Calculated properties

Q: What does mBJ give for orthorhombic SnGeSeTe (Pmc2₁, orthorhombic)?
A: The hole effective mass mh* harmonically averaged over directions is 0.356 m0.

Task: estimate the rSCAN result for triclinic SnGeS₃Se (P1, triclinic) ((001) in-plane biaxial strain of +3%).
Answer: electron effective mass 0.40 m0

Task: estimate the HSE06@PBE result for monoclinic GeSiN₂O (Cc, monoclinic) (uniaxially strained by +2% along [010]).
Answer: calculated minimum direct energy gap 5.363 eV

Q: What does GFN1-xTB (tight binding) give for trigonal ordered Si₀.₅Ge₀.₅ (P3̄m1, trigonal) ((0001) in-plane biaxial strain of -1.2%) (remark: doubtful: the gap is so narrow that the bands may be crossed or inverted)?
A: The calculated VBM–CBM gap is 0.11 eV.
As measured, Si0.5Ge0.5 (alloy, amorphous) has an optical gap of 1.45 eV (film, hydrogenated a-Si,Ge:H, about 50 at.% Ge, glow discharge, Tauc plot).

Task: estimate the PET-OMat-S+D3(BJ) (machine-learned potential) result for monoclinic BiCl₃ (C2/m, monoclinic).
Answer: atomic volume 31.3 A^3/atom
In experiments on BiCl3 (Pna21), the volume is 27.58 Å³/atom (diffraction).

Q: What does PBEsol give for tetragonal Hf₂ZrTiO₈ (I4̄, tetragonal) ((100) in-plane biaxial strain of -1.2%)?
A: The calculated VBM–CBM gap is 3.40 eV.

Task: estimate the HSE06 result for SrCl2 (I41/amd).
Answer: calculated VBM–CBM gap 6.92 eV
When SrCl2 (Fm-3m) is measured, the band gap is 7.5 eV.

Q: What does PET-OMat-S (machine-learned potential) give for InAlGa2S6 (Cm) (+1.5% uniaxial strain along [010])?
A: The atomic volume is 21.0 A^3/atom.

Task: estimate the RPBE result for nitratine (NaNO₃) (R3̄c, rhombohedral) ((0001) in-plane biaxial strain of +1.5%).
Answer: calculated minimum direct energy gap 3.317 eV

Q: What does r2SCAN give for PbSnSSe (Pmm2) (-0.75% biaxial strain in the (001) plane)?
A: The ΔE vs. the undeformed cell is 0.975 meV/atom and the mean in-plane normal stress in the tension-positive convention is -0.732 GPa.

Q: What does vdW-DF-C09 give for hexagonal Fe₆AgNi (P6̄m2, hexagonal) (remark: doubtful: it includes the strain energy of another functional's geometry)?
A: The formation energy is 0.30 eV per atom.

Q: What does TPSS give for orthorhombic TiTaSiGe (Pmmm, orthorhombic)?
A: The near-Fermi-level density of states (DOS, window half-width ≈ 0.2 eV) is 0.467 states/eV per atom.

Task: estimate the PBE result for alpha-CsPbI₃.
Answer: calculated VBM–CBM gap 1.43 eV

Task: estimate the PBEsol result for BN (F-43m) (at 3 GPa).
Answer: average high-frequency dielectric constant 4.624, polarization-averaged long-wavelength refractive index 2.150 and optical anisotropy Δn (ne − no) 0.000
Experimentally, BN (cubic, F-43m) at ambient pressure has a refractive index of 2.097 (at 712.5 nm, 300 K). Experimentally, BN (hexagonal layered (hBN), P63/mmc) at ambient pressure has a size of the birefringence of 0.9 (single crystal, at 250 nm, optically negative, imaging spectroscopic ellipsometry). Experimentally, BN (zincblende, F-43m) at ambient pressure has an electronic permittivity of 4.5.

Q: What does PBEsol give for monoclinic TiTaC₂ (C2/m, monoclinic)?
A: The near-Fermi-level density of states (DOS, window half-width ≈ 0.2 eV) is 0.288 states/eV per atom.

Task: estimate the WC result for trigonal InCuS₂ (P3m1, trigonal) (at the lattice parameters of ScCuS₂).
Answer: calculated minimum direct energy gap 0.697 eV
When unstrained InCuS2 (chalcopyrite, I-42d) is measured, the band gap is 1.5 eV (298 K).

Task: estimate the r2SCAN result for trigonal EuSnN₂ (P3m1, trigonal).
Answer: average Fermi velocity 1.489 10⁵ m/s and largest local spin magnetic moment μ_spin 6.271 μ_B

Task: estimate the PBE result for Si3C2 (Cm).
Answer: atomic volume 12.0 A^3/atom

Q: What does PBE give for a 2D sheet of MoS₃ (-0.75% uniaxial strain along the shortest lattice vector) (remark: doubtful: the cells may differ in a second way, such as a distortion that only some of them made, so their differences needn't come from the stated change)?
A: The electron effective mass is 1.50 m0.

Q: What does LDA give for a 2D sheet of IrO₂ (remark: without LO-TO splitting)?
A: The highest phonon wavenumber at q = 0 (without LO–TO splitting) is 590 1/cm.

Q: What does PBEsol give for Sr4RuIrO8 (C2/m) (-3% biaxial strain in the (010) plane)?
A: The near-Fermi-level density of states (DOS, window half-width ≈ 0.4 eV) is 0.436 states/eV per atom, the mean in-plane normal stress in the tension-positive convention is -8.817 GPa and the spin polarization near EF is -0.56 %.

Task: estimate the r2SCAN result for monoclinic Ti₂MoPtSi₄ (Pm, monoclinic) ((001) in-plane biaxial strain of +3%).
Answer: ΔE vs. the undeformed cell 7.773 meV/atom and mean in-plane normal stress in the tension-positive convention 2.389 GPa

Q: What does PET-OMAD-S (machine-learned potential) give for ZrTi3O8 (P-4m2)?
A: The atomic volume is 12.0 A^3/atom.

Q: What does PET-OMat-S (machine-learned potential) give for trigonal ordered Mg₀.₅Zn₀.₅O (P3m1, trigonal) (at 5 GPa)?
A: The atomic volume is 11.9 A^3/atom.